* Ge₃SSeTe in Cm: PBE G_VRH 20.18 GPa, Hill-averaged Young's modulus 50.15 GPa, Poisson's ratio from the Hill-averaged bulk and shear moduli 0.242, aggregate compressional wave velocity VP 3.411 km/s, transverse wave speed cT in a polycrystalline solid 1.989 km/s, θD from the mean sound velocity 225.4 K
* Cd₄ZnS₂Se₃ in Imm2: PET-OMAD-S (machine-learned potential) G_VRH 17.11 GPa, Hill-averaged Young's modulus 46.58 GPa
* TaHfCo3Ga in P-6m2: MACE-MPA-0 (machine-learned potential) G_VRH 55.42 GPa, Hill-averaged Young's modulus 151.0 GPa, elastic stiffness constant C11 298.0 GPa, elastic stiffness constant C12 121.8 GPa, elastic stiffness constant C13 139.8 GPa, elastic stiffness constant C33 249.8 GPa
* RuNiSi₄ in C2/m: PET-OMat-S (machine-learned potential) G_VRH 55.54 GPa, Hill-averaged Young's modulus 149.1 GPa
* In₆P₄SbAs in C2: PET-MAD-S 1.6 (machine-learned potential) G_VRH 27.28 GPa, Hill-averaged Young's modulus 70.94 GPa, ω_max(Γ) of the simulation cell 313.8 cm-1, mixing enthalpy with respect to C2221 In₃P₂As and C2221 In₃P₂Sb 3.965 meV/atom
* HfZrTiGeO8 in Pmmm: MACE-MPA-0 (machine-learned potential) G_VRH 97.82 GPa, Hill-averaged Young's modulus 252.6 GPa, ω_max(Γ) of the simulation cell 765.6 cm-1, Poisson's ratio from the Hill-averaged bulk and shear moduli 0.291, aggregate compressional wave velocity VP 7.331 km/s, transverse wave speed cT in a polycrystalline solid 3.980 km/s
* normal spinel Mg2SnO4 in Fd-3m: PBE G_VRH 64.56 GPa, Hill-averaged Young's modulus 167.1 GPa, elastic stiffness constant C11 183.8 GPa, elastic stiffness constant C12 110.6 GPa, elastic stiffness constant C44 94.44 GPa, Poisson's ratio from the Hill-averaged bulk and shear moduli 0.294
* Hf₄S₅Se₂Te in Cm: PET-MAD-S 1.6 (machine-learned potential) G_VRH 28.56 GPa, Hill-averaged Young's modulus 70.54 GPa, ω_max(Γ) of the simulation cell 310.6 cm-1
* Zn₂SeS in P4̄m2: Stillinger-Weber (force field) G_VRH 35.23 GPa, Hill-averaged Young's modulus 92.76 GPa, elastic stiffness constant C11 122.0 GPa, elastic stiffness constant C12 55.13 GPa, elastic stiffness constant C13 69.56 GPa, elastic stiffness constant C33 127.8 GPa
* Y2Sc6AlGaN10 in P1: SevenNet-l3i5 (machine-learned potential) G_VRH 106.9 GPa, Hill-averaged Young's modulus 267.9 GPa, ω_max(Γ) of the simulation cell 640.3 cm-1, mixing enthalpy with respect to Cm YSc₃AlN₅ and Cm YSc₃GaN₅ 0.240 meV/atom
* chalcopyrite MgSiAs₂: PBEsol G_VRH 27.03 GPa, Hill-averaged Young's modulus 70.85 GPa, elastic stiffness constant C11 99.40 GPa, elastic stiffness constant C12 45.32 GPa, elastic stiffness constant C13 52.94 GPa, elastic stiffness constant C33 67.60 GPa
* NaCd₃ in Fm3̄m: MACE-MPA-0 (machine-learned potential) G_VRH 9.18 GPa, Hill-averaged Young's modulus 24.78 GPa, elastic stiffness constant C11 29.62 GPa, elastic stiffness constant C12 26.56 GPa, elastic stiffness constant C44 23.76 GPa, Poisson's ratio from the Hill-averaged bulk and shear moduli 0.350
* CaMg2WO6 in P21/c: MACE-MPA-0 (machine-learned potential) G_VRH 65.30 GPa, Hill-averaged Young's modulus 165.7 GPa, ω_max(Γ) of the simulation cell 797.6 cm-1, mixing enthalpy with respect to P21/c Ca₃WO₆ and P21/c Mg₃WO₆ 41.24 meV/atom, Poisson's ratio from the Hill-averaged bulk and shear moduli 0.269, aggregate compressional wave velocity VP 6.366 km/s
* Ba2SrCl6 in P-62m: MACE-MPA-0 (machine-learned potential) G_VRH 14.41 GPa, Hill-averaged Young's modulus 37.77 GPa, elastic stiffness constant C11 53.45 GPa, elastic stiffness constant C12 28.61 GPa, elastic stiffness constant C13 21.21 GPa, elastic stiffness constant C33 50.87 GPa
* Ag₁₂AlSiSb₂ in Fmm2: PET-MAD-S 1.6 (machine-learned potential) G_VRH 20.95 GPa, Hill-averaged Young's modulus 58.29 GPa, ω_max(Γ) of the simulation cell 206.8 cm-1, mixing enthalpy with respect to Pmm2 Ag₆SiSb and Pmm2 Ag₆AlSb -0.796 meV/atom
* In₃Ga₂P₂As₃ in Imm2: PET-OMat-S (machine-learned potential) G_VRH 31.80 GPa, Hill-averaged Young's modulus 80.20 GPa, ω_max(Γ) of the simulation cell 313.3 cm-1, mixing enthalpy with respect to Imm2 Ga₅P₂As₃ and Imm2 In₅P₂As₃ 19.07 meV/atom, Poisson's ratio from the Hill-averaged bulk and shear moduli 0.261, empirically estimated Vickers hardness 4.802 GPa
* Ba₂ZrTiO₆ in Fm3̄m: rigid-ion Morse (force field) G_VRH 89.40 GPa, Hill-averaged Young's modulus 228.1 GPa, mixing enthalpy with respect to Pm3̄m BaZrO₃ and Pm3̄m BaTiO₃ -9.633 meV/atom, Poisson's ratio from the Hill-averaged bulk and shear moduli 0.276, aggregate compressional wave velocity VP 6.840 km/s, transverse wave speed cT in a polycrystalline solid 3.805 km/s
* FeCoPt₂ in Pmmm: MACE-MPA-0 (machine-learned potential) G_VRH 95.41 GPa, Hill-averaged Young's modulus 249.3 GPa, Poisson's ratio from the Hill-averaged bulk and shear moduli 0.306, aggregate compressional wave velocity VP 4.749 km/s, transverse wave speed cT in a polycrystalline solid 2.509 km/s, θD from the mean sound velocity 347.9 K
* Zr₂NbC₂N in P3̄m1: PET-OMAD-S (machine-learned potential) G_VRH 153.6 GPa, Hill-averaged Young's modulus 380.1 GPa, elastic stiffness constant C11 430.0 GPa, elastic stiffness constant C12 135.4 GPa, elastic stiffness constant C13 156.8 GPa, elastic stiffness constant C33 415.8 GPa
* BaLiAgGeSe₄ in I4̄: MACE-MPA-0 (machine-learned potential) G_VRH 14.85 GPa, Hill-averaged Young's modulus 38.71 GPa, ω_max(Γ) of the simulation cell 297.7 cm-1, mixing enthalpy with respect to I222 BaAg₂GeSe₄ and I222 BaLi₂GeSe₄ -2.350 meV/atom, Poisson's ratio from the Hill-averaged bulk and shear moduli 0.303, aggregate compressional wave velocity VP 3.253 km/s
* FeAl₂F₉ in P3̄m1: PBE G_VRH 61.93 GPa, Hill-averaged Young's modulus 157.5 GPa, elastic stiffness constant C11 193.0 GPa, elastic stiffness constant C12 61.87 GPa
* Sr2CaF6 in P-3m1: PET-MAD-S 1.6+D3(BJ) (machine-learned potential) G_VRH 35.35 GPa, Hill-averaged Young's modulus 92.13 GPa, elastic stiffness constant C11 123.1 GPa, elastic stiffness constant C12 53.64 GPa, elastic stiffness constant C13 56.49 GPa, elastic stiffness constant C33 122.3 GPa
* CaWO₄ in I4₁/a: PET-OMat-S (machine-learned potential) G_VRH 17.96 GPa, Hill-averaged Young's modulus 49.80 GPa, elastic stiffness constant C11 126.6 GPa, elastic stiffness constant C12 65.19 GPa, elastic stiffness constant C13 42.02 GPa, elastic stiffness constant C33 113.8 GPa [observed: shear modulus 37 GPa, Young's modulus 96 GPa, C11 143.9 GPa (300 K, ultrasound velocities), C12 63.5 GPa (300 K, ultrasound velocities), C13 39.2 GPa (tetragonal, single crystal, 298 K), C33 125 GPa (scheelite, single crystal, 298 K)]
* NaLiTa₂O₆ in R3: SevenNet-0 (machine-learned potential) G_VRH 64.66 GPa, Hill-averaged Young's modulus 160.4 GPa, elastic stiffness constant C11 187.3 GPa, elastic stiffness constant C12 42.96 GPa, elastic stiffness constant C13 66.32 GPa, elastic stiffness constant C33 207.5 GPa
* Ba₄Sc₂TaNbO₁₂ in I4/mmm: MACE-MPA-0 (machine-learned potential) G_VRH 88.29 GPa, Hill-averaged Young's modulus 220.0 GPa, ω_max(Γ) of the simulation cell 774.5 cm-1, mixing enthalpy with respect to P4/mmm Ba₂ScTaO₆ and P4/mmm Ba₂ScNbO₆ -0.214 meV/atom
* VCr₃B₃C in Amm2: PET-OMat-S (machine-learned potential) G_VRH 202.1 GPa, Hill-averaged Young's modulus 494.2 GPa, Poisson's ratio from the Hill-averaged bulk and shear moduli 0.223, aggregate compressional wave velocity VP 9.517 km/s, transverse wave speed cT in a polycrystalline solid 5.686 km/s, θD from the mean sound velocity 923.6 K
* In₄P₃Sb in P4̄3m: PET-MAD-S 1.6 (machine-learned potential) G_VRH 26.36 GPa, Hill-averaged Young's modulus 68.76 GPa, elastic stiffness constant C11 81.42 GPa, elastic stiffness constant C12 47.01 GPa, elastic stiffness constant C44 35.09 GPa, Poisson's ratio from the Hill-averaged bulk and shear moduli 0.304
* Ir₄Pt₂NiPdSi₈ in Cm: PET-OMat-S (machine-learned potential) G_VRH 81.66 GPa, Hill-averaged Young's modulus 213.9 GPa, ω_max(Γ) of the simulation cell 434.2 cm-1, mixing enthalpy with respect to Pm Ir₂PtPdSi₄ and Pm Ir₂PtNiSi₄ -0.196 meV/atom, Poisson's ratio from the Hill-averaged bulk and shear moduli 0.310, aggregate compressional wave velocity VP 5.176 km/s
* GaF₃ in R3̄c: PET-MAD-S 1.6 (machine-learned potential) G_VRH 48.07 GPa, Hill-averaged Young's modulus 104.1 GPa, elastic stiffness constant C11 89.91 GPa, elastic stiffness constant C12 -20.66 GPa, elastic stiffness constant C13 38.63 GPa, elastic stiffness constant C33 144.3 GPa
* Al3Ga5Te2Se2S4 in P1: SevenNet-l3i5 (machine-learned potential) G_VRH 12.32 GPa, Hill-averaged Young's modulus 32.18 GPa, ω_max(Γ) of the simulation cell 387.4 cm-1, mixing enthalpy with respect to Pm Al₄TeSeS₂ and Pm Ga₄TeSeS₂ -24.65 meV/atom, Poisson's ratio from the Hill-averaged bulk and shear moduli 0.306, aggregate compressional wave velocity VP 3.442 km/s
* rock salt NaBr in Fm3̄m: PBEsol+D3(BJ) G_VRH 14.85 GPa, Hill-averaged Young's modulus 37.66 GPa, elastic stiffness constant C11 63.39 GPa, elastic stiffness constant C12 8.88 GPa, elastic stiffness constant C44 9.65 GPa, Poisson's ratio from the Hill-averaged bulk and shear moduli 0.268 [observed: shear modulus 11 GPa (cubic, polycrystal, 293 K), Young's modulus 29 GPa, C11 40 GPa (cubic, single crystal, 298 K), C12 9.7 GPa (rock-salt, single crystal, 293 K), C44 9.9 GPa (NaCl type, single crystal, 298 K), Poisson's ratio 0.26 (cubic, 293 K, polycrystal average from single-crystal data)]
* Mg3Zn2CdTe6 in Cm: PET-OMat-S (machine-learned potential) G_VRH 14.73 GPa, Hill-averaged Young's modulus 38.91 GPa, ω_max(Γ) of the simulation cell 252.1 cm-1, mixing enthalpy with respect to R3m MgCdTe₂ and R3m MgZnTe₂ -2.055 meV/atom, Poisson's ratio from the Hill-averaged bulk and shear moduli 0.320, aggregate compressional wave velocity VP 3.511 km/s